DFT results

B₂NP (Cm) was studied in PET-OMat-S+D3(BJ) (machine-learned potential), where its G_VRH equals 104.7 GPa, its Hill-averaged Young's modulus equals 264.1 GPa, its Poisson's ratio from the Hill-averaged bulk and shear moduli equals 0.261, its polycrystalline longitudinal sound velocity equals 10.55 km/s, its aggregate shear-wave velocity V_S equals 5.999 km/s and its elastic-constant Debye temperature T_D equals 937.4 K.
Within GFN1-xTB (tight binding), In₄P₃As (I4̄2m) is found to have a G_VRH of 22.67 GPa, a Hill-averaged Young's modulus of 60.79 GPa, a C11 of 83.97 GPa, a C12 of 53.27 GPa, a C13 of 53.35 GPa and a C33 of 83.74 GPa.
RuMoCSi (P3m1) was studied in MACE-MPA-0 (machine-learned potential), where its G_VRH equals 84.50 GPa, its Hill-averaged Young's modulus equals 224.1 GPa, its C11 equals 342.5 GPa, its C12 equals 149.5 GPa, its C13 equals 146.6 GPa and its C33 equals 359.3 GPa.
Within DFT (PBE), rock-salt ZnO is found to have a G_VRH of 61.33 GPa, a Hill-averaged Young's modulus of 163.9 GPa, a C11 of 219.6 GPa, a C12 of 140.6 GPa, a C44 of 82.35 GPa and a maximum phonon frequency at Γ (simulation cell) of 434.5 cm^-1. Experimentally, ZnO (P63mc) has a shear modulus of 45.5 GPa (single crystal, 298 K) and a Young's modulus of 123 GPa (298 K, isotropic average from single-crystal elastic constants).
Within DFT (PBEsol), argutite (GeO₂) is found to have a G_VRH of 132.6 GPa, a Hill-averaged Young's modulus of 333.7 GPa, a C11 of 293.3 GPa, a C12 of 172.0 GPa, a C13 of 166.8 GPa and a C33 of 534.1 GPa. As measured, GeO2 (P42/mnm) has a shear modulus of 150.9 GPa (rutile, 293 K, Hill average of single-crystal elastic constants, ultrasonic pulse), a Young's modulus of 378 GPa (tetragonal), a C11 of 337.2 GPa (rutile structure, 298 K), a C12 of 188.2 GPa (rutile structure, 298 K), a C13 of 187.4 GPa (single crystal, ultrasonics) and a C33 of 599.4 GPa (single crystal, ultrasonics).
Within MACE-MPA-0 (machine-learned potential), HfTiN₂ (P6̄m2) is found to have a G_VRH of 159.8 GPa, a Hill-averaged Young's modulus of 398.3 GPa, a C11 of 503.2 GPa, a C12 of 156.6 GPa, a C13 of 118.5 GPa and a C33 of 559.2 GPa.
rock-salt RbF (Fm-3m) was studied in DFT (PBE), where its G_VRH equals 13.30 GPa, its Hill-averaged Young's modulus equals 33.89 GPa, its C11 equals 50.03 GPa, its C12 equals 12.53 GPa, its C44 equals 10.53 GPa and its maximum phonon frequency at Γ (simulation cell) equals 162.8 cm^-1. In the lab, it shows a shear modulus of 12.7 GPa (single crystal, Voigt-Reuss-Hill average of single-crystal constants), a Young's modulus of 33.35 GPa (NaCl structure, polycrystal, 298 K, Voigt-Reuss-Hill average of single-crystal constants, from single-crystal elastic constants), a C11 of 55.3 GPa (295 K), a C12 of 14.49 GPa (NaCl type, single crystal, 300 K) and a C44 of 9.3 GPa (295 K).
Mg₆Sb₃As (Cm) was studied in PET-OMAD-S (machine-learned potential), where its G_VRH equals 15.90 GPa, its Hill-averaged Young's modulus equals 42.58 GPa, its maximum phonon frequency at Γ (simulation cell) equals 297.9 cm^-1, its enthalpy of mixing ΔH_mix from the P3̄m1 end members Mg₃Sb₂ and Mg₃As₂ equals 13.18 meV atom⁻¹, its Poisson's ratio from the Hill-averaged bulk and shear moduli equals 0.339 and its polycrystalline longitudinal sound velocity equals 4.058 km/s.
SbAuPdSn (P3m1) was studied in SevenNet-l3i5 (machine-learned potential), where its G_VRH equals 15.48 GPa, its Hill-averaged Young's modulus equals 43.82 GPa, its C11 equals 103.7 GPa, its C12 equals 79.94 GPa, its C13 equals 71.20 GPa and its C33 equals 126.2 GPa.
CuAgIn₂Te₄ (I4̄) was studied in DFT (PBEsol), where its G_VRH equals 17.25 GPa, its Hill-averaged Young's modulus equals 46.16 GPa, its maximum phonon frequency at Γ (simulation cell) equals 172.1 cm^-1, its enthalpy of mixing ΔH_mix from the I4̄2d end members CuInTe₂ and AgInTe₂ equals 2.269 meV atom⁻¹, its Poisson's ratio from the Hill-averaged bulk and shear moduli equals 0.338 and its polycrystalline longitudinal sound velocity equals 3.412 km/s.
K₄Br₃Cl (Pm3̄m) was studied in PET-OMAD-S (machine-learned potential), where its G_VRH equals 8.32 GPa, its Hill-averaged Young's modulus equals 21.24 GPa, its maximum phonon frequency at Γ (simulation cell) equals 129.4 cm^-1, its enthalpy of mixing ΔH_mix from the Fm3̄m end members KCl and KBr equals 6.100 meV atom⁻¹, its Poisson's ratio from the Hill-averaged bulk and shear moduli equals 0.276 and its polycrystalline longitudinal sound velocity equals 3.198 km/s.
Cu2O (Pn-3m) was studied in DFT (PBEsol), where its G_VRH equals 4.85 GPa, its Hill-averaged Young's modulus equals 14.36 GPa, its C11 equals 140.4 GPa, its C12 equals 124.2 GPa, its C44 equals 3.39 GPa and its Poisson's ratio from the Hill-averaged bulk and shear moduli equals 0.481. Experiment gives it a shear modulus of 10.35 GPa (Cu2O type, Hill average from single-crystal elastic constants, ultrasonic pulse), a Young's modulus of 30.12 GPa (cuprite), a C11 of 126.1 GPa (cuprite, 293 K), a C12 of 108.6 GPa (cuprite, 293 K), a C44 of 10.9 GPa (cubic) and a Poisson's ratio of 0.455 (Cu2O type, Hill average from single-crystal elastic constants, ultrasonic pulse).
AlB2-type HfB2 (P6/mmm) (at 10 GPa) was studied in PET-OMAD-S (machine-learned potential), where its G_VRH equals 229.5 GPa, its Hill-averaged Young's modulus equals 533.6 GPa, its C11 equals 602.4 GPa, its C12 equals 68.29 GPa, its C13 equals 158.7 GPa and its C33 equals 407.8 GPa. Experiment gives HfB2 (hexagonal, P6/mmm) at ambient pressure a shear modulus of 236 GPa (average shear modulus) and a Young's modulus of 480 GPa.
Within DFT (PBE), ZnTe (F-43m) is found to have a G_VRH of 22.45 GPa, a Hill-averaged Young's modulus of 57.43 GPa, a C11 of 63.14 GPa, a C12 of 33.40 GPa, a C44 of 29.59 GPa and a Poisson's ratio from the Hill-averaged bulk and shear moduli of 0.279. In the lab, it shows a shear modulus of 23.5 GPa, a Young's modulus of 61.3 GPa (bulk sample, nanoindentation), a C11 of 72.2 GPa (cubic), a C12 of 40.9 GPa (cubic), a C44 of 31.3 GPa (B3, single crystal, 295 K) and a Poisson's ratio of 0.3 (isotropic average of measured elastic constants).
hexagonal CdSe was studied in DFT (PBEsol), where its G_VRH equals 14.81 GPa, its Hill-averaged Young's modulus equals 40.60 GPa, its C11 equals 72.98 GPa, its C12 equals 44.54 GPa and its C13 equals 38.01 GPa. Measurements on it find a shear modulus of 15.3 GPa, a Young's modulus of 50 GPa, a C11 of 74.9 GPa (single crystal, 298 K), a C12 of 45.2 GPa (hexagonal, single crystal, constant electric field) and a C13 of 39.26 GPa (single crystal, 298 K).
Within Stillinger-Weber (force field), HgZn₂S₃ (I4̄m2) is found to have a G_VRH of 21.75 GPa, a Hill-averaged Young's modulus of 59.62 GPa, a C11 of 117.9 GPa, a C12 of 53.45 GPa, a C13 of 62.00 GPa and a C33 of 100.5 GPa.
Nb2RuC (P63/mmc) was studied in MACE-MPA-0 (machine-learned potential), where its G_VRH equals 68.66 GPa, its Hill-averaged Young's modulus equals 186.7 GPa, its C11 equals 340.9 GPa, its C12 equals 157.4 GPa, its C13 equals 169.8 GPa and its C33 equals 318.8 GPa.
Within PET-OMAD-S (machine-learned potential), Heusler LuPd₂Sn is found to have a G_VRH of 31.18 GPa, a Hill-averaged Young's modulus of 86.11 GPa, a C11 of 142.8 GPa, a C12 of 109.2 GPa, a C44 of 47.13 GPa and a Poisson's ratio from the Hill-averaged bulk and shear moduli of 0.381.
Within MACE-MPA-0 (machine-learned potential), ZnLa (Pm3̄m) (on the lattice of MgLa) is found to have a G_VRH of 17.83 GPa, a Hill-averaged Young's modulus of 44.71 GPa, a C11 of 51.59 GPa, a C12 of 19.69 GPa, a C44 of 19.20 GPa and a Poisson's ratio from the Hill-averaged bulk and shear moduli of 0.254.
RuIrCuPt (P4mm) was studied in PET-OMat-S (machine-learned potential), where its G_VRH equals 117.1 GPa, its Hill-averaged Young's modulus equals 300.5 GPa, its C11 equals 455.1 GPa, its C12 equals 110.0 GPa, its C13 equals 169.6 GPa and its C33 equals 296.1 GPa.
Within PET-OMAD-S (machine-learned potential), VMo₃N₄ (P6̄m2) is found to have a G_VRH of 159.1 GPa, a Hill-averaged Young's modulus of 411.4 GPa, a C11 of 528.1 GPa, a C12 of 189.3 GPa, a C13 of 232.2 GPa and a C33 of 639.6 GPa.
RbLaS₂ (R3̄m) was studied in PET-OMAD-S (machine-learned potential), where its G_VRH equals 18.04 GPa, its Hill-averaged Young's modulus equals 45.72 GPa, its C11 equals 63.12 GPa, its C12 equals 25.63 GPa, its C13 equals 15.88 GPa and its C33 equals 55.52 GPa.
Within PET-OMat-S (machine-learned potential), NaZnGe (P4/nmm) is found to have a G_VRH of 19.88 GPa, a Hill-averaged Young's modulus of 49.82 GPa, a C11 of 63.93 GPa, a C12 of 9.22 GPa, a C13 of 25.45 GPa and a C33 of 55.28 GPa.
K₄BeP₂ (R3̄m) was studied in PET-OMAD-S (machine-learned potential), where its G_VRH equals 6.12 GPa, its Hill-averaged Young's modulus equals 16.48 GPa, its C11 equals 31.94 GPa, its C12 equals 12.11 GPa, its C13 equals 7.22 GPa and its C33 equals 45.16 GPa.
Within PET-OMAD-S (machine-learned potential), ZrPtGe (F4̄3m) is found to have a G_VRH of 58.71 GPa, a Hill-averaged Young's modulus of 155.7 GPa, a C11 of 207.0 GPa, a C12 of 119.8 GPa, a C44 of 71.71 GPa and a Poisson's ratio from the Hill-averaged bulk and shear moduli of 0.326.
c-BAs (+2.4% biaxial strain in the (110) plane) was studied in DFT (PBEsol), where its G_VRH equals 119.7 GPa, its Hill-averaged Young's modulus equals 268.4 GPa, its strain energy E_s equals 16.62 meV atom⁻¹, its half-trace of the in-plane stress tensor (compression negative) equals 7.883 GPa and its Poisson's ratio from the Hill-averaged bulk and shear moduli equals 0.121. Measurements on unstrained BAs (cubic, F-43m) find a Young's modulus of 388 GPa (single crystal) and a Poisson's ratio of 0.22. Measurements on unstrained BAs (zinc blende, F-43m) find a shear modulus of 128 GPa (single crystal, from measured elastic constants).
Within PET-MAD-S 1.6 (machine-learned potential), MgHgSe₂ (P4̄m2) (on the lattice of MgCdSe2) is found to have a G_VRH of 15.09 GPa, a Hill-averaged Young's modulus of 41.16 GPa, a C11 of 75.13 GPa, a C12 of 32.40 GPa, a C13 of 44.55 GPa and a C33 of 59.30 GPa.
Within DFT (PBEsol), ilmenite MgTiO₃ is found to have a G_VRH of 89.96 GPa, a Hill-averaged Young's modulus of 230.4 GPa, a C11 of 331.3 GPa, a C12 of 144.6 GPa and a C13 of 93.47 GPa.
Within PET-OMAD-S (machine-learned potential), defect chalcopyrite ZnAl₂Se₄ is found to have a G_VRH of 26.74 GPa, a Hill-averaged Young's modulus of 65.96 GPa, a C11 of 61.15 GPa, a C12 of 27.70 GPa, a C13 of 31.50 GPa and a C33 of 69.01 GPa.
Within DFT (PBEsol), K₂S (Fm3̄m) is found to have a G_VRH of 10.03 GPa, a Hill-averaged Young's modulus of 25.82 GPa, a C11 of 36.13 GPa, a C12 of 12.15 GPa and a C44 of 8.91 GPa.
Within MACE-MPA-0 (machine-learned potential), Li₆BiSb (Pmmn) (2 + 2 superlattice) is found to have a G_VRH of 25.31 GPa, a Hill-averaged Young's modulus of 59.37 GPa, a Poisson's ratio from the Hill-averaged bulk and shear moduli of 0.173, a polycrystalline longitudinal sound velocity of 3.892 km/s, an aggregate shear-wave velocity V_S of 2.447 km/s and an elastic-constant Debye temperature T_D of 304.4 K.
Within DFT (PBEsol), SiC (P3m1) (+0.75% biaxial strain in the (0001) plane) is found to have a G_VRH of 165.1 GPa, a Hill-averaged Young's modulus of 386.8 GPa, a C11 of 459.4 GPa, a C12 of 76.29 GPa and a C13 of 50.76 GPa. When unstrained SiC (phase not stated) is measured, the shear modulus is 168 GPa (298 K). When unstrained SiC (α, P63mc) is measured, the Young's modulus is 390 GPa (ceramic, sintered).